Computed values

At the WC level, CoPtAs (F-43m) (on the lattice of CoNiAs) shows a net moment of 0.0 μB/atom.
At the DFT (r2SCAN) level, the titanium molybdenum silicide Ti3MoSi4 (Pmmm) (under biaxial strain of -1.5% in the (001) plane) shows a density of states within about 0.2 eV of the Fermi level of 0.550 states/eV per atom, an energy relative to the unstrained cell of 3.964 meV/atom and a mean in-plane stress, positive in tension of -2.691 GPa.
At the DFT-PBEsol level, Ca3PBrCl2 (P4/mmm) shows a shear modulus (Hill average) of 27.66 GPa, a Young's modulus (Hill average) of 68.21 GPa, an elastic constant C11 of 98.84 GPa, an elastic constant C12 of 12.13 GPa and an elastic constant C13 of 13.91 GPa.
According to PET-OMat-S+D3(BJ) (machine-learned potential), the cesium silver carbide CsAgC2 (P4_2/mmc) has an energy of formation of 0.4 eV/atom.
At the PET-OMAD-S+D3(BJ) (machine-learned potential) level, TaNb3P8 (P1) (+1.2% biaxial strain in the (001) plane) shows a volume of 15 Å³/atom.
According to r2SCAN+D3(BJ), ZrTaSn2Se8 (P2/m) has an energy of formation of -0.8 eV/atom.
According to PET-OMat-S (machine-learned potential), the calcium silicide CaSi2 (P4_2/mnm) has a volume of 32 Å³/atom. In experiments on CaSi2 (P-3m1), the volume is 22.25 Å³/atom (diffraction).
At the SevenNet-0 (machine-learned potential) level, Pb2ScBiO6 (Fm-3m) shows a volume of 15 Å³/atom.
According to DFT-PBEsol, Al4GaIn3SbAs7 (Pm) (under biaxial strain of +1.2% in the (100) plane) has a theoretical band gap of 0.0 eV.
According to DFT (r2SCAN), the iron nitride Fe3N2 (R-3c) (120-degree spin ordering) has a density of states within about 0.2 eV of the Fermi level of 0.362 states/eV per atom and a largest spin moment on one atom of 2.780 μB.
According to BEEF-vdW, the hafnium nickel oxide Hf3NiO (Cmcm) (cell parameters taken from Hf3NiN) has a theoretical band gap of 0.0 eV.
At the MACE-MPA-0 (machine-learned potential) level, the lanthanum palladium platinum germanide LaPdPtGe2 (I-4m2) shows an elastic constant C44 of 42.23 GPa, a Poisson's ratio (Hill average) of 0.356, a longitudinal speed of sound in a polycrystal of 3.756 km/s, a transverse speed of sound in a polycrystal of 1.775 km/s and an elastic Debye temperature of 220.3 K.
According to PET-OMat-S (machine-learned potential), VCo intermetallic (Pm-3m) (+1.5% [111] uniaxial strain) has an energy relative to the unstrained cell of 1.870 meV/atom and a uniaxial stress, positive in tension of 3.294 GPa.
According to DFT (r2SCAN), LaNiBi intermetallic (P6_3/mmc) has an energy of formation of -0.7 eV/atom.
According to TASK, the strontium magnesium selenide Sr2MgSe3 (P-3m1) has a theoretical band gap of 3.7 eV.
At the DFT (r2SCAN) level, RhCo3Ni2Cu6 intermetallic (I4/mmm) shows a lowest optical phonon at the zone centre (negative if imaginary) of 81.67 cm⁻¹.
At the DFT (LDA) level, K2MnCl4Br2 (I4/mmm) (remark: doubtful) shows a hole mass (harmonic mean over directions) of 1.160 m_e.
At the PET-OMat-S+D3(BJ) (machine-learned potential) level, C2H5O3Re (P2_1/c) (under an applied pressure of 6 GPa) shows a volume of 9 Å³/atom. Measurements on C2H5O3Re (P21/c) at ambient pressure find a volume of 11.16 Å³/atom (150 K, diffraction).
At the DFT (r2SCAN) level, TiMoCo (Imm2) shows a bulk modulus of 210 GPa.
According to GW (G₀W₀@HSE06), CH3SiNO (Pnma) (at 6 GPa) has a theoretical band gap of 8.7 eV.
According to HSE06+D3(BJ), C5H6IN3O2 (P212121) (at 2 GPa) has a volume of 11 Å³/atom. Experiment gives C5H6IN3O2 (P212121) at ambient pressure a volume of 12.28 Å³/atom (173 K, diffraction).
According to DFT-PBEsol, the zirconium telluride Zr7Te (Fm-3m) has an energy of formation of -0.2 eV/atom.
At the DFT (r2SCAN) level, K3TeO3F3 (R3) (under biaxial strain of +3% in the (0001) plane) shows an energy relative to the unstrained cell of 5.947 meV/atom and a mean in-plane stress, positive in tension of 2.060 GPa.
According to DFT-PBEsol, TiCoPtAl (P4222) has a lowest optical phonon at the zone centre (negative if imaginary) of -39.42 cm⁻¹.